{"compound": "ordered GaP0.5Sb0.5", "system": "slab model of the (11-20) surface, roughly 8 Å in thickness, outermost Sb sites occupied by Bi", "method": "GGA-PBEsol", "electron affinity [eV]": 3.6}
{"compound": "ordered HgTe0.75Se0.25", "space_group": "P-43m, no. 215", "system": "substitutional Sb on the Se site, 1/4 substitution", "method": "PET-OMAD-S (machine-learned potential)", "substitutional energy [eV]": 0.9}
{"compound": "ferroelectric orthorhombic ZrO2 (100) surface", "system": "thickness t = 7.9 Å", "method": "GGA-PBEsol", "average nearest-neighbor distance ⟨d_NN⟩ [Å]": 2.019, "vertical distance between the film's topmost and bottommost nuclei [Å]": 7.163, "shortest interatomic distance d_min [Å]": 2.013}
{"compound": "Nb4C3", "space_group": "R3m", "system": "(11-20) surface, 4.7 Å film", "method": "GGA-PBE", "average DOS within approximately ±0.2 eV of the Fermi level [states/eV per atom]": 0.650}
{"compound": "SnGeO4", "space_group": "Cmmm", "method": "r²SCAN", "volume [Å^3/atom]": 11}
{"compound": "4H-SiC (10-10) surface", "space_group": "P63mc, no. 186", "system": "slab thickness 8.0 Å, H-passivated", "method": "GGA-PBEsol", "excess energy per unit surface area vs. the bulk and free H2 molecules [J/m2]": -0.018}
{"compound": "TiVP4O14", "space_group": "P1, no. 1", "system": "neutral antisite vanadium on the P sublattice (site 2 of 4), pure-element reservoirs, 40-atom supercell", "method": "GGA-PBE", "energy of formation [eV]": -0.3}
{"compound": "TiO2", "space_group": "P6222", "expt.": "TiO2 (P42/mnm): volume 10.41 Å³/atom (diffraction)", "method": "rigid-ion Morse (force field)", "volume [Å^3/atom]": 19}
{"compound": "Mg3ZnCd2Te6", "space_group": "P31m, no. 157", "method": "GGA-PBEsol", "polycrystalline longitudinal sound velocity [km/s]": 3.466, "transverse elastic wave velocity in the polycrystal [km/s]": 1.668, "θ_D from elastic constants [K]": 174.7}
{"compound": "α-quartz GeO2 (0001) surface", "space_group": "P3221, no. 154", "system": "thickness t = 5.7 Å", "method": "r²SCAN", "average nearest-neighbor distance ⟨d_NN⟩ [Å]": 1.695, "vertical distance between the film's topmost and bottommost nuclei [Å]": 4.840, "shortest interatomic distance d_min [Å]": 1.630}
{"compound": "Na3SbO4", "space_group": "P2/c", "system": "N substituting for O (5-fold site), 12.5% N", "method": "LAK", "total magnetization of the cell [μ_B]": 1, "largest local spin magnetic moment μ_spin [μ_B]": 0.611}
{"compound": "Mg2CdZnO4", "space_group": "P3m1, no. 156", "method": "WC", "calculated largest gap near E_F [eV]": 0.618, "calculated energy of the lowest unoccupied state relative to the highest occupied state [eV]": 0.618}
{"compound": "KCrS2", "space_group": "R-3m", "system": "(11-20) surface, 3.6 Å film", "method": "GGA-PBEsol", "electron work function [eV]": 3.3}
{"compound": "In2GaN3", "space_group": "Cm, no. 8", "method": "GGA-PBEsol", "unit cell dimension a [Å]": 12.61, "b-axis length [Å]": 3.404, "c [Å]": 8.108, "interaxial angle β in the conventional cell [°]": 104.8}
{"compound": "CrSiTe3", "system": "neutral Si-on-Cr antisite in a sheet, 30-atom cell, from the pure elements", "method": "SevenNet-0+D3(BJ) (machine-learned potential)", "energy of formation [eV]": 0.8}
{"compound": "Mg5ZnSe6", "space_group": "P4/mmm", "system": "In substituting for Zn, 1 in 4", "method": "PBE+D3(BJ)", "calculated energy of the lowest unoccupied state relative to the highest occupied state [eV]": 0.000}